Relaxed structures from a DFT study of Ca on Ba's site in BaTiO3 (R3m)

They can include metastable forms and reference structures, such as a clean host or a free molecule. Learned potentials proposed many of the starting structures, and made any amorphous part.

A periodic cell (Ba11CaO36Ti12), relaxed in r2SCAN with forces of up to 0.12 eV/Å left:
60
Lattice="-5.6797 6.5584 -4.6628 2.8399 8.198 4.6628 5.6797 6.5584 -4.6628" pbc="T T T"
Ca 0.242 13.215 -9.02
O 1.4 12.312 -7.06
Ba 0.026 9.825 -6.917
Ti -2.786 8.164 -5.72
Ti 2.891 8.153 -5.66
Ti 0.018 13.119 -5.682
O -2.942 6.588 -4.661
O 2.822 6.569 -4.662
O -1.48 8.999 -4.654
O 4.237 8.956 -4.674
O -0.002 11.493 -4.681
O -1.395 13.909 -4.674
O 1.378 13.928 -4.681
O 2.821 16.464 -4.66
Ba 0.013 6.55 -4.604
O 1.435 9.002 -4.643
Ba -2.818 11.464 -4.607
Ba 2.864 11.47 -4.601
O 4.221 13.964 -4.619
Ba 0.012 16.392 -4.588
Ti -2.818 4.913 -3.354
Ti 2.963 4.902 -3.424
Ti 0.046 9.827 -3.36
Ti 5.73 9.808 -3.382
Ti 2.931 14.711 -3.4
O 4.269 5.743 -2.409
O 5.679 8.16 -2.402
O -2.851 3.318 -2.343
Ba 0.028 3.271 -2.257
O 2.824 3.336 -2.337
O -1.469 5.738 -2.349
O 1.397 5.772 -2.29
O -0.015 8.237 -2.332
O 1.385 10.642 -2.35
O 4.267 10.625 -2.331
O 7.059 10.625 -2.35
O -1.416 10.678 -2.306
O 2.82 13.148 -2.346
Ba 5.697 13.093 -2.267
O 1.367 15.591 -2.283
O 4.217 15.561 -2.335
Ba -2.807 8.208 -2.247
Ba 2.874 8.19 -2.248
Ba 0.013 13.125 -2.248
Ti 0.099 6.514 -1.079
Ti -2.783 11.498 -1.032
Ti 2.874 11.46 -1.017
O 1.363 2.397 0.015
O -0.018 4.938 -0.012
O 1.365 7.365 -0.002
O 2.826 9.868 0.001
O 1.422 12.296 -0.008
O 4.219 12.287 -0.016
O 7.078 12.316 0.012
O -1.499 12.35 -0.006
Ba 0.014 9.842 0.069
Ti 2.837 8.19 1.377
O 2.815 6.572 2.324
O 1.414 9 2.341
O 4.196 8.992 2.344

A periodic cell (Ba25CaO78Ti26, charge +2), relaxed in r2SCAN with forces of up to 0.11 eV/Å left:
130
Lattice="-2.8399 11.4772 -4.6628 -8.5196 -1.6396 -9.3255 -5.6797 6.5584 9.3255" pbc="T T T"
Ca -11.332 9.823 -13.672
O -9.992 9.046 -11.575
O -9.941 4.108 -11.544
Ti -11.382 9.821 -10.548
Ba -8.542 8.184 -9.316
O -8.555 3.18 -9.221
O -9.979 5.744 -9.214
O -11.374 8.178 -9.229
O -7.115 10.649 -9.24
O -12.814 10.672 -9.225
O -9.917 10.673 -9.224
O -14.209 13.086 -9.215
Ti -8.53 1.575 -8.25
Ti -11.371 6.547 -8.226
Ti -8.559 11.468 -8.22
Ba -8.535 4.889 -6.989
Ba -11.373 9.833 -6.973
Ba -5.742 9.781 -6.973
O -8.532 -0.064 -6.934
O -9.994 2.421 -6.921
O -7.088 2.44 -6.904
O -11.365 4.882 -6.903
O -5.694 4.874 -6.877
O -9.933 7.392 -6.896
O -7.15 7.37 -6.889
O -8.53 9.808 -6.891
O -12.765 12.306 -6.885
O -9.947 12.302 -6.882
Ti -11.377 3.254 -5.924
Ti -5.717 3.271 -5.908
Ti -8.543 8.177 -5.904
Ti -11.379 13.109 -5.895
Ba -8.536 1.64 -4.661
Ba -11.346 6.571 -4.667
O -9.923 4.101 -4.568
O -7.132 4.094 -4.558
O -8.536 6.529 -4.561
Ba -5.721 6.527 -4.635
O -12.774 9.033 -4.551
O -9.975 9.03 -4.558
O -7.066 9.04 -4.556
O -4.267 9.103 -4.553
Ba -14.208 11.478 -4.64
O -11.379 11.453 -4.552
Ba -8.57 11.451 -4.623
O -5.686 11.487 -4.555
O -12.852 13.962 -4.561
O -5.686 1.593 -4.533
O -4.233 4.112 -4.522
O -9.932 13.947 -4.542
O -15.676 14.008 -4.529
Ti -8.557 4.912 -3.572
Ti -11.381 9.82 -3.566
Ti -5.686 9.852 -3.573
Ti -14.262 14.774 -3.586
Ti -2.849 4.816 -3.485
Ba -11.367 3.282 -2.303
Ba -5.728 3.285 -2.308
O -12.684 5.787 -2.333
Ba -14.182 8.21 -2.295
Ba -8.531 8.198 -2.318
Ba -2.865 8.186 -2.281
O -4.221 10.689 -2.265
Ba -11.401 13.109 -2.316
Ba -5.707 13.104 -2.272
O -4.119 0.809 -2.218
O -8.531 3.237 -2.222
O -2.776 3.201 -2.231
O -9.943 5.744 -2.223
O -7.075 5.748 -2.225
O -4.283 5.723 -2.205
O -11.359 8.193 -2.218
O -5.674 8.165 -2.23
O -12.83 10.661 -2.222
O -9.925 10.679 -2.222
O -7.125 10.678 -2.217
O -14.228 13.079 -2.223
O -8.531 13.095 -2.214
O -12.764 15.601 -2.226
Ti -11.404 6.535 -1.263
Ti -5.702 6.561 -1.242
Ti -14.221 11.481 -1.243
Ti -8.547 11.473 -1.237
Ti -3.039 1.707 -0.972
O -1.369 2.302 0.017
Ba -8.565 4.931 0.005
Ba -2.86 4.94 0.034
Ba -11.377 9.824 0.011
Ba -5.701 9.835 0.011
Ba -8.554 14.733 0.045
O -4.274 2.461 0.084
O -11.451 4.903 0.089
O -5.702 4.875 0.126
O -12.839 7.315 0.085
O -9.917 7.397 0.125
O -7.128 7.391 0.103
O -4.243 7.392 0.117
O -8.533 9.817 0.11
O -12.776 12.288 0.108
O -9.978 12.301 0.12
O -7.086 12.325 0.137
O -11.374 14.709 0.106
Ti -8.537 8.208 1.082
Ti -11.388 13.103 1.092
Ti -5.681 13.119 1.091
Ti -5.837 3.35 1.209
Ba -11.376 6.564 2.333
Ba -5.705 6.581 2.317
O -7.108 4.09 2.421
O -4.254 4.096 2.429
O -8.522 6.514 2.448
Ba -8.543 11.465 2.353
O -9.97 9.024 2.461
O -7.089 9.043 2.45
O -4.309 9.038 2.455
O -5.706 11.478 2.452
O -9.94 13.974 2.473
O -7.194 14.074 2.464
O -8.552 16.57 2.48
Ti -5.7 9.861 3.416
Ti -8.605 4.958 3.466
Ti -8.58 14.617 3.603
O -4.256 5.721 4.715
Ba -8.566 8.197 4.669
O -7.076 5.769 4.773
O -5.75 8.204 4.818
O -7.147 10.694 4.786
O -8.544 13.138 4.763
Ti -5.607 6.558 5.642
O -6.463 6.348 7.458

A periodic cell (Ba11CaO36Ti12, charge +2), relaxed in r2SCAN with forces of up to 0.17 eV/Å left:
60
Lattice="-5.6797 6.5584 -4.6628 2.8399 8.198 4.6628 5.6797 6.5584 -4.6628" pbc="T T T"
O -0.756 12.385 -7.183
O 0.764 12.382 -7.18
O 2.832 9.821 -6.881
O -2.817 9.867 -6.878
O 0.002 14.904 -6.764
Ti 2.859 8.206 -5.828
Ti 0.001 13.403 -5.628
Ba -0.008 6.582 -4.651
O -1.402 9.025 -4.556
O 1.42 9.015 -4.581
O 4.301 8.95 -4.566
Ba -2.856 11.471 -4.627
O 0.008 11.46 -4.582
Ba 2.863 11.471 -4.646
O -1.445 13.916 -4.58
O 1.458 13.913 -4.605
O 4.244 13.939 -4.557
O 1.401 18.871 -4.585
O -2.899 6.505 -4.532
O 2.898 6.52 -4.55
O -4.298 8.962 -4.539
O 2.845 16.344 -4.546
Ti 5.694 9.779 -3.552
Ti -0.017 9.875 -3.587
Ti 2.952 14.783 -3.505
Ba 0.017 3.273 -2.289
Ba -2.822 8.213 -2.318
Ba 2.837 8.2 -2.319
O 1.44 10.647 -2.255
O -4.193 10.706 -2.253
O -1.432 10.678 -2.253
O 4.211 10.685 -2.261
Ba -0.008 13.132 -2.289
Ba 5.698 13.088 -2.338
Ba 2.837 17.985 -2.31
O -1.449 5.742 -2.227
O 1.468 5.763 -2.234
O 0.009 8.133 -2.217
O 2.824 13.09 -2.241
O -1.422 15.589 -2.181
O 1.367 15.579 -2.222
O 4.292 15.553 -2.24
O -2.816 13.164 -2.139
Ti 0.001 6.532 -1.251
Ti 2.834 11.456 -1.292
Ti -2.832 11.501 -1.223
Ti -0.016 16.378 -1.209
Ba -0.005 9.818 -0.012
O 0.005 4.854 0.087
O 1.453 7.39 0.131
O 2.842 9.805 0.12
Ba 5.693 9.919 0.075
O -1.383 12.284 0.09
O 1.407 12.296 0.072
O 4.27 12.314 0.068
Ti 0.059 13.039 1.013
Ti 5.617 13.055 1.012
Ti 2.75 8.251 1.167
O 1.442 9.012 2.465
Ca 2.851 8.156 4.498

A periodic cell (Ba11CaO36Ti12, charge +2), relaxed in HSE06 with forces of up to 0.13 eV/Å left:
60
Lattice="-5.6797 6.5584 -4.6628 2.8399 8.198 4.6628 5.6797 6.5584 -4.6628" pbc="T T T"
O 0.034 14.637 -6.965
O 1.42 17.162 -6.962
O -2.817 9.707 -6.871
Ba 0.009 9.786 -6.909
O 2.814 9.807 -6.947
O -1.366 12.254 -6.903
O 1.443 12.248 -6.841
Ti 0.03 13.079 -6.017
Ba 0.033 6.571 -4.672
Ba -2.809 11.48 -4.708
Ba 0.026 16.387 -4.68
O -4.303 8.945 -4.619
O 4.321 9 -4.59
Ba 2.86 11.473 -4.627
O 4.304 13.902 -4.6
O 1.552 18.837 -4.608
O -3.03 6.39 -4.53
O 2.922 6.552 -4.549
O -1.424 8.97 -4.547
O 1.384 9.029 -4.536
O -0.01 11.395 -4.524
O 1.498 13.947 -4.543
O 2.878 16.327 -4.534
O 2.946 19.23 -4.514
Ti 0.05 9.836 -3.583
Ti 5.69 9.845 -3.645
Ti 2.798 14.796 -3.576
Ti 2.753 5.096 -3.477
Ti -2.622 5.034 -3.345
O -1.379 5.747 -2.293
O 1.487 5.739 -2.293
Ba -2.839 8.207 -2.329
Ba 2.891 8.229 -2.328
Ba 0.059 13.126 -2.323
Ba 5.675 13.137 -2.315
O 0.01 8.151 -2.209
O 4.244 10.646 -2.242
O 1.474 10.653 -2.226
O 2.873 13.04 -2.195
O -1.443 15.506 -2.22
O 1.412 15.533 -2.22
O 4.349 15.57 -2.207
O -1.406 10.706 -2.144
Ti -2.891 11.484 -1.442
Ti 2.867 11.446 -1.284
Ti 5.74 16.378 -1.278
Ti 0.028 16.419 -1.208
Ti 0.054 6.738 -1.075
Ca 0.083 0.294 -0.134
O 1.405 7.389 0.024
Ba 0.057 9.847 0.037
O 0.028 4.843 0.065
O 4.256 7.424 0.071
O 2.867 9.802 0.124
O 1.303 12.302 0.116
O 4.437 12.318 0.11
Ti 2.989 8.216 1.115
O 2.811 6.476 2.236
Ba 2.902 11.484 2.305
O 1.441 9.02 2.489

A periodic cell (Ba11CaO36Ti12), relaxed in HSE06:
60
Lattice="-5.6797 6.5584 -4.6628 2.8399 8.198 4.6628 5.6797 6.5584 -4.6628" pbc="T T T"
O -2.848 9.78 -6.878
O 2.85 9.777 -6.879
O -1.388 12.311 -6.888
O 1.393 12.313 -6.893
O 0.004 14.728 -6.892
O 1.47 17.254 -6.874
Ti 0.004 13.109 -5.998
Ba 2.848 11.469 -4.683
O -2.884 6.537 -4.554
O 2.892 6.532 -4.55
O -4.297 9.002 -4.554
O 4.308 8.99 -4.556
O 0.005 11.428 -4.561
O 1.468 13.963 -4.561
O 4.227 13.96 -4.551
O 1.424 18.912 -4.554
O -1.387 9.031 -4.543
O 1.393 9.029 -4.545
O 2.845 16.373 -4.543
Ti 0.003 9.831 -3.618
Ti 5.678 9.779 -3.632
Ti 2.839 14.744 -3.619
Ba -2.841 8.203 -2.35
Ba 0.001 13.112 -2.364
Ba 5.68 13.096 -2.359
Ba 2.846 8.194 -2.347
Ba 2.841 18.028 -2.347
O -1.385 5.776 -2.223
O 1.391 5.775 -2.222
O 0.001 8.169 -2.21
O -1.453 10.707 -2.214
O 1.454 10.678 -2.218
O 4.214 10.67 -2.218
O -2.838 13.138 -2.155
O 2.841 13.081 -2.229
O -1.436 15.569 -2.154
O 1.363 15.584 -2.216
O 4.319 15.58 -2.21
Ti -0.001 6.556 -1.287
Ti -2.838 11.485 -1.264
Ti 2.838 11.473 -1.287
Ti -0.018 16.382 -1.269
Ti 5.696 16.38 -1.271
Ba 2.837 4.912 -0.015
Ba 0 9.845 -0.013
Ba 5.682 9.841 -0.017
Ba 2.84 14.75 -0.02
O -0.001 4.852 0.102
O 1.455 7.399 0.13
O 4.219 7.408 0.119
O 2.837 9.811 0.128
O 1.363 12.34 0.102
O 4.32 12.334 0.104
O -1.418 12.354 0.111
Ti -0.041 13.143 1.032
Ti 5.719 13.139 1.034
Ti 2.839 8.194 1.056
Ba 2.838 11.492 2.301
O 1.436 9.008 2.509
Ca 2.827 8.171 4.36

A periodic cell (Ba11CaO36Ti12, charge +1, net moment 1 μB), relaxed in HSE06 with forces of up to 0.12 eV/Å left:
60
Lattice="-5.6797 6.5584 -4.6628 2.8399 8.198 4.6628 5.6797 6.5584 -4.6628" pbc="T T T"
Ba 0.023 9.838 -6.986
O -2.819 9.807 -6.929
O 2.853 9.779 -6.878
O -1.38 12.299 -6.851
O 1.4 12.305 -6.913
O 0.001 14.712 -6.907
O 1.478 17.235 -6.892
Ti 0.001 13.099 -6.006
Ba -2.836 11.474 -4.66
Ba 2.849 11.466 -4.681
O 3.003 6.428 -4.557
O -2.902 6.542 -4.584
O -4.305 8.995 -4.58
O -1.377 9.03 -4.558
O 4.322 8.973 -4.56
O 0.035 11.415 -4.563
O 1.482 13.971 -4.565
O 4.242 13.964 -4.576
O 1.412 8.992 -4.541
O -1.462 13.956 -4.521
O 2.832 16.398 -4.545
O 1.425 18.868 -4.543
Ti 0.017 9.831 -3.627
Ti 5.687 9.797 -3.635
Ti 2.829 14.743 -3.617
Ti 2.702 4.966 -3.483
Ba -2.858 8.195 -2.37
Ba -0.006 13.116 -2.363
O 1.433 5.759 -2.26
Ba 2.863 8.201 -2.346
Ba 5.67 13.101 -2.341
O -1.366 5.787 -2.219
O 0.014 8.155 -2.206
O -1.437 10.69 -2.243
O 1.455 10.676 -2.226
O 4.214 10.681 -2.22
O 2.835 13.092 -2.244
O -1.422 15.593 -2.175
O 1.37 15.593 -2.235
O 4.329 15.577 -2.205
O -2.872 13.135 -2.074
Ti -0.053 6.595 -1.254
Ti -2.803 11.438 -1.283
Ti 2.821 11.48 -1.297
Ti -0.01 16.381 -1.282
Ti 5.7 16.398 -1.28
Ba 0.009 9.849 -0.01
Ba 5.648 9.81 -0.035
Ba 2.808 14.76 -0.03
O 0.005 4.85 0.093
O 1.455 7.383 0.133
O 2.829 9.8 0.112
O -1.399 12.32 0.109
O 1.365 12.347 0.098
O 4.293 12.338 0.12
Ti -0.06 13.142 1.012
Ti 2.823 8.206 1.056
Ba 2.805 11.489 2.301
O 1.447 9.026 2.488
Ca 2.864 8.337 4.38

A periodic cell (Ba11CaO36Ti12, charge +4), relaxed in HSE06:
60
Lattice="-5.6797 6.5584 -4.6628 2.8399 8.198 4.6628 5.6797 6.5584 -4.6628" pbc="T T T"
O -2.813 9.75 -6.88
Ba 0.003 9.761 -6.921
O -1.377 12.236 -6.911
O 1.409 12.202 -6.925
O 0.018 14.618 -6.938
Ti 0.038 13.02 -6.053
O 2.73 19.386 -4.762
Ba 2.864 11.431 -4.667
Ba -2.79 11.459 -4.708
Ba -0.005 16.324 -4.671
O 2.939 6.552 -4.552
O -4.3 8.983 -4.59
O -1.372 8.987 -4.555
O 1.423 9.016 -4.577
O 4.337 9.016 -4.605
O 0.015 11.402 -4.559
O 1.516 13.947 -4.574
O 4.268 13.921 -4.591
O 2.918 16.391 -4.574
O 1.438 18.817 -4.616
Ti 5.69 9.865 -3.662
Ti 0.048 9.823 -3.642
Ti 2.855 14.606 -3.57
Ti 2.728 5.106 -3.484
Ti -2.59 5.013 -3.394
Ba -2.834 8.078 -2.407
Ba 2.922 8.239 -2.354
Ba 0.069 3.345 -2.348
O -1.379 5.744 -2.301
O 1.471 5.782 -2.251
O -4.215 10.563 -2.31
Ba 0.047 13.141 -2.338
O 2.88 13.119 -2.273
Ba 5.686 13.127 -2.292
O 5.653 17.996 -2.33
O 0.051 8.147 -2.178
O -1.395 10.662 -2.224
O 1.511 10.694 -2.24
O 4.265 10.695 -2.238
O 1.375 15.566 -2.241
O 4.359 15.572 -2.232
O -2.766 13.034 -1.517
Ti -2.857 11.036 -1.29
Ti 2.862 11.474 -1.312
Ti 0.023 16.412 -1.282
Ti 5.704 16.391 -1.301
Ti 0.125 6.711 -1.099
Ca 0.058 0.482 -0.145
Ba 0.077 9.827 0.019
Ba 2.868 14.787 -0.031
O 0.041 4.875 0.075
O 1.413 7.378 0.13
O 2.881 9.857 0.07
O 1.339 12.301 0.067
O 4.394 12.357 0.115
O -0.174 14.582 0.106
O 4.137 7.378 0.237
Ti 2.907 8.401 1.094
O 4.215 9.029 2.439
O 1.464 9.013 2.455

A periodic cell (Ba11CaO36Ti12, charge +3, net moment 1 μB), relaxed in HSE06 with forces of up to 0.20 eV/Å left:
60
Lattice="-5.6797 6.5584 -4.6628 2.8399 8.198 4.6628 5.6797 6.5584 -4.6628" pbc="T T T"
O 2.813 9.81 -6.958
O 0.023 14.62 -6.956
O 1.432 17.13 -6.966
O -2.817 9.738 -6.877
Ba 0.023 9.776 -6.938
O -1.374 12.243 -6.904
O 1.41 12.22 -6.889
Ti 0.028 13.051 -6.028
Ba 0.032 6.571 -4.669
Ba -2.79 11.477 -4.677
O 2.755 19.346 -4.717
O -3.037 6.403 -4.55
O -4.303 8.977 -4.605
O -1.42 8.968 -4.571
O 4.326 9.002 -4.577
Ba 2.872 11.441 -4.632
O 4.283 13.93 -4.588
O 1.518 13.968 -4.559
Ba 0.035 16.343 -4.648
O 2.917 16.49 -4.624
O 1.468 18.855 -4.622
O 2.912 6.547 -4.539
O 1.392 9.029 -4.546
O 0.007 11.398 -4.542
Ti 5.712 9.846 -3.651
Ti 0.068 9.848 -3.592
Ti 2.718 5.092 -3.47
Ti 2.851 14.596 -3.501
Ti -2.612 5.024 -3.373
Ba 0.056 3.303 -2.347
O -1.385 5.745 -2.292
O 1.467 5.75 -2.259
Ba -2.826 8.133 -2.339
Ba 2.904 8.215 -2.319
O -2.825 13.07 -2.297
Ba 0.057 13.117 -2.309
Ba 5.703 13.121 -2.291
O 2.877 13.155 -2.288
O 0.033 8.139 -2.197
O -1.382 10.671 -2.215
O 1.488 10.671 -2.239
O 4.238 10.682 -2.218
O -1.469 15.54 -2.24
O 1.391 15.566 -2.224
O 4.35 15.59 -2.219
Ti -2.862 11.191 -1.335
Ti 5.727 16.388 -1.278
Ti 2.877 11.346 -1.21
Ti 0.097 16.445 -1.208
Ti 0.098 6.719 -1.076
Ca 0.089 0.415 -0.113
Ba 0.07 9.816 0.039
O 0.028 4.858 0.084
O 1.407 7.372 0.066
O 4.212 7.423 0.125
O 2.866 9.869 0.073
O 1.304 12.309 0.082
O 4.382 12.337 0.11
Ti 2.994 8.226 1.196
O 1.441 9.032 2.484

A periodic cell (Ba11CaO36Ti12, charge +2), relaxed in DD-RSH-CAM:
60
Lattice="-5.6797 6.5584 -4.6628 2.8399 8.198 4.6628 5.6797 6.5584 -4.6628" pbc="T T T"
O 0.037 14.627 -6.957
O 1.416 17.165 -6.97
O -2.817 9.694 -6.86
Ba 0.012 9.784 -6.919
O 2.823 9.811 -6.932
O -1.359 12.254 -6.91
O 1.441 12.249 -6.842
Ti 0.032 13.077 -6.02
Ba -2.805 11.478 -4.723
Ba 0.026 16.388 -4.679
O -4.305 8.943 -4.615
O 4.328 9 -4.584
Ba 2.858 11.474 -4.625
O 4.307 13.904 -4.599
O 1.551 18.835 -4.623
O -3.016 6.393 -4.52
O 2.924 6.553 -4.549
O -1.421 8.972 -4.546
O 1.374 9.036 -4.527
O -0.013 11.391 -4.527
O 1.505 13.945 -4.538
O 2.871 16.311 -4.526
O 2.939 19.216 -4.533
Ti 0.039 9.833 -3.591
Ti 5.703 9.843 -3.649
Ti 2.807 14.787 -3.581
Ti 2.758 5.103 -3.484
Ti -2.612 5.041 -3.336
O 1.493 5.743 -2.298
O -1.373 5.754 -2.28
Ba -2.839 8.211 -2.329
Ba 2.894 8.231 -2.331
Ba 0.061 13.126 -2.329
Ba 5.668 13.145 -2.318
O 0.007 8.152 -2.206
O 1.472 10.656 -2.22
O 4.236 10.65 -2.237
O 2.873 13.033 -2.185
O -1.447 15.501 -2.215
O 1.411 15.532 -2.215
O 4.356 15.58 -2.202
O -1.422 10.717 -2.142
Ti -2.902 11.492 -1.457
Ti 2.863 11.436 -1.289
Ti 5.745 16.384 -1.269
Ti 0.029 16.406 -1.218
Ti 0.055 6.741 -1.079
Ca 0.088 0.296 -0.142
O 1.403 7.389 0.021
Ba 0.053 9.85 0.035
Ba 2.873 14.768 -0.014
O 0.031 4.835 0.068
O 4.244 7.424 0.075
O 2.866 9.798 0.125
O 1.295 12.306 0.13
O 4.446 12.325 0.117
Ti 2.982 8.213 1.113
O 2.801 6.476 2.228
Ba 2.905 11.484 2.301
O 1.436 9.028 2.495

A periodic cell (Ba11CaO36Ti12), relaxed in DD-RSH-CAM:
60
Lattice="-5.6797 6.5584 -4.6628 2.8399 8.198 4.6628 5.6797 6.5584 -4.6628" pbc="T T T"
O -2.849 9.773 -6.874
O 2.85 9.769 -6.874
O -1.384 12.313 -6.888
O 1.39 12.315 -6.893
O 0.004 14.723 -6.892
O 1.476 17.258 -6.869
Ti 0.004 13.11 -6.004
Ba 2.848 11.469 -4.686
O -2.884 6.533 -4.554
O -4.301 9.004 -4.553
O 4.312 8.992 -4.555
O 0.005 11.421 -4.559
O 1.474 13.966 -4.559
O 1.42 18.913 -4.552
O 2.892 6.527 -4.55
O -1.382 9.034 -4.539
O 1.388 9.031 -4.542
O 4.222 13.962 -4.548
O 2.846 16.367 -4.539
Ti 0.004 9.831 -3.62
Ti 5.679 9.777 -3.636
Ti 2.84 14.745 -3.621
Ba -2.841 8.206 -2.352
Ba 0.002 13.113 -2.369
Ba 5.679 13.094 -2.362
Ba 2.846 8.195 -2.349
Ba 2.842 18.026 -2.348
O -1.38 5.78 -2.22
O 1.386 5.779 -2.219
O 0.001 8.164 -2.209
O -1.457 10.712 -2.209
O 1.458 10.682 -2.215
O 4.208 10.672 -2.215
O -2.839 13.134 -2.153
O 2.841 13.075 -2.227
O -1.433 15.571 -2.153
O 1.357 15.585 -2.212
O 4.326 15.581 -2.206
Ti -0.001 6.558 -1.29
Ti -2.838 11.488 -1.264
Ti 2.837 11.474 -1.29
Ti -0.02 16.38 -1.269
Ti 5.698 16.379 -1.271
Ba 2.837 4.912 -0.017
Ba 0 9.845 -0.015
Ba 5.682 9.841 -0.019
Ba 2.84 14.75 -0.023
O -0.001 4.843 0.104
O 1.459 7.402 0.132
O 4.212 7.412 0.121
O 2.836 9.806 0.131
O 1.356 12.344 0.104
O 4.327 12.339 0.106
O -1.414 12.357 0.112
Ti -0.043 13.146 1.029
Ti 5.722 13.141 1.031
Ti 2.838 8.195 1.053
Ba 2.838 11.494 2.297
O 1.433 9.009 2.511
Ca 2.827 8.17 4.34

A periodic cell (Ba11CaO36Ti12, charge +1, net moment 1 μB), relaxed in DD-RSH-CAM with forces of up to 0.20 eV/Å left:
60
Lattice="-5.6797 6.5584 -4.6628 2.8399 8.198 4.6628 5.6797 6.5584 -4.6628" pbc="T T T"
Ba 0.03 9.831 -6.987
O -2.826 9.806 -6.923
O 2.853 9.764 -6.869
O -1.382 12.297 -6.855
O 1.402 12.303 -6.911
O 0.005 14.707 -6.903
O 1.493 17.227 -6.889
Ti 0.002 13.091 -6.019
Ba 2.851 11.467 -4.69
O -2.903 6.537 -4.59
O -1.372 9.033 -4.556
O 4.328 8.974 -4.558
O 0.034 11.407 -4.565
O 1.493 13.974 -4.567
O 4.248 13.959 -4.57
O 2.978 6.426 -4.536
O 1.406 9.002 -4.544
O 2.839 16.385 -4.549
O 1.422 18.853 -4.535
Ti 0.017 9.835 -3.628
Ti 5.69 9.796 -3.636
Ti 2.833 14.747 -3.624
Ti 2.68 4.981 -3.472
Ba -2.856 8.19 -2.374
Ba -0.002 13.123 -2.377
O 1.421 5.762 -2.256
Ba 2.862 8.207 -2.342
Ba 5.679 13.097 -2.327
O -1.358 5.796 -2.214
O 0.012 8.15 -2.203
O -1.432 10.69 -2.245
O 1.461 10.683 -2.227
O 4.206 10.684 -2.217
O 2.837 13.085 -2.247
O -1.418 15.6 -2.178
O 1.364 15.593 -2.236
O 4.336 15.575 -2.202
O -2.866 13.119 -2.065
Ti -2.791 11.433 -1.289
Ti 2.824 11.484 -1.299
Ti -0.007 16.391 -1.294
Ti 5.702 16.39 -1.276
Ti -0.058 6.605 -1.249
Ba 2.842 4.923 -0.003
Ba 0.016 9.849 -0.005
Ba 5.642 9.808 -0.041
Ba 2.801 14.763 -0.043
O 1.372 2.433 0.081
O 0.005 4.841 0.099
O 1.455 7.385 0.138
O 4.21 7.406 0.143
O 2.827 9.796 0.117
O -1.394 12.309 0.104
O 4.288 12.343 0.133
O 1.352 12.352 0.096
Ti -0.071 13.145 1.006
Ti 2.819 8.209 1.057
Ba 2.794 11.495 2.297
O 1.448 9.024 2.496
Ca 2.873 8.368 4.356

A periodic cell (Ba11CaO36Ti12, charge +4), relaxed in DD-RSH-CAM with forces of up to 0.12 eV/Å left:
60
Lattice="-5.6797 6.5584 -4.6628 2.8399 8.198 4.6628 5.6797 6.5584 -4.6628" pbc="T T T"
O 1.462 17.106 -6.971
O -2.821 9.743 -6.87
Ba -0.005 9.752 -6.933
O -1.366 12.233 -6.921
O 1.427 12.196 -6.931
O 0.02 14.597 -6.926
Ti 0.058 12.999 -6.065
O 2.7 19.367 -4.756
Ba 2.872 11.428 -4.664
Ba -2.782 11.462 -4.714
Ba -0.006 16.313 -4.672
O 2.94 6.563 -4.557
O -4.301 8.973 -4.589
O -1.358 8.995 -4.556
O 1.425 9.024 -4.584
O 4.35 9.018 -4.599
O 0.015 11.398 -4.567
O 1.526 13.938 -4.569
O 4.274 13.921 -4.592
O 2.912 16.384 -4.583
O 1.414 18.816 -4.621
Ti 5.702 9.865 -3.661
Ti 0.046 9.823 -3.65
Ti 2.857 14.602 -3.571
Ti 2.73 5.123 -3.488
Ti -2.569 5.013 -3.386
Ba -2.831 8.07 -2.416
Ba 2.922 8.243 -2.355
Ba 0.078 3.357 -2.346
O -1.365 5.747 -2.292
Ba 0.036 13.14 -2.341
O 2.881 13.123 -2.277
Ba 5.674 13.128 -2.297
O 5.672 17.999 -2.326
O 1.481 5.794 -2.249
O 0.054 8.145 -2.182
O -1.408 10.655 -2.219
O 1.51 10.703 -2.243
O 4.256 10.699 -2.235
O 1.369 15.563 -2.241
O 4.372 15.587 -2.228
O -2.786 13.008 -1.489
Ti -2.866 11.02 -1.292
Ti 2.854 11.473 -1.31
Ti 0.007 16.409 -1.292
Ti 5.704 16.4 -1.296
Ti 0.125 6.715 -1.111
Ca 0.049 0.48 -0.154
Ba 0.069 9.828 0.011
Ba 2.866 14.797 -0.037
O 0.057 4.866 0.08
O 1.406 7.396 0.128
O 2.875 9.869 0.067
O 1.353 12.306 0.074
O 4.4 12.375 0.123
O -0.148 14.575 0.116
O 4.109 7.392 0.265
Ti 2.879 8.419 1.083
O 1.464 9.02 2.457
O 4.21 9.034 2.451

A periodic cell (Ba11CaO36Ti12, charge +3, net moment 1 μB), relaxed in DD-RSH-CAM with forces of up to 0.23 eV/Å left:
60
Lattice="-5.6797 6.5584 -4.6628 2.8399 8.198 4.6628 5.6797 6.5584 -4.6628" pbc="T T T"
O 2.824 9.812 -6.955
O 0.028 14.613 -6.952
O 1.42 17.119 -6.956
O -2.825 9.722 -6.857
O 1.428 12.235 -6.868
O -1.364 12.251 -6.91
Ti 0.033 13.049 -6.027
Ba 0.043 6.588 -4.681
Ba -2.789 11.46 -4.7
Ba 0.024 16.351 -4.651
O 2.854 19.28 -4.7
O -4.309 8.959 -4.592
O -1.421 8.973 -4.554
O 4.331 9 -4.578
Ba 2.875 11.428 -4.637
O 4.275 13.921 -4.58
O 2.887 16.413 -4.618
O 1.488 18.84 -4.641
O -3.018 6.403 -4.523
O 2.921 6.555 -4.546
O 1.378 9.043 -4.538
O -0.008 11.402 -4.536
O 1.52 13.952 -4.539
Ti 5.725 9.841 -3.653
Ti 0.047 9.846 -3.604
Ti 2.753 5.106 -3.486
Ti 2.856 14.591 -3.518
Ti -2.591 5.036 -3.354
Ba 0.072 3.311 -2.333
O -1.374 5.748 -2.283
O 1.486 5.765 -2.268
Ba -2.829 8.127 -2.34
Ba 2.909 8.23 -2.337
Ba 0.029 13.127 -2.314
O 2.872 13.134 -2.267
Ba 5.7 13.121 -2.295
Ba 2.847 17.994 -2.303
O 0.024 8.141 -2.192
O -1.417 10.686 -2.176
O 1.488 10.688 -2.227
O 4.218 10.694 -2.207
O -1.487 15.521 -2.233
O 1.377 15.565 -2.214
O 4.358 15.596 -2.222
Ti -2.896 11.164 -1.261
Ti 2.859 11.405 -1.253
Ti 5.742 16.388 -1.295
Ti 0.085 16.428 -1.204
Ti 0.117 6.717 -1.094
Ca 0.081 0.37 -0.079
Ba 0.063 9.825 0.026
O 0.042 4.849 0.083
O 1.404 7.383 0.05
O 4.197 7.44 0.113
O 2.863 9.868 0.088
O 1.308 12.323 0.104
O 4.414 12.354 0.122
Ti 2.981 8.317 1.127
O 2.808 6.494 2.276
O 1.44 9.03 2.467
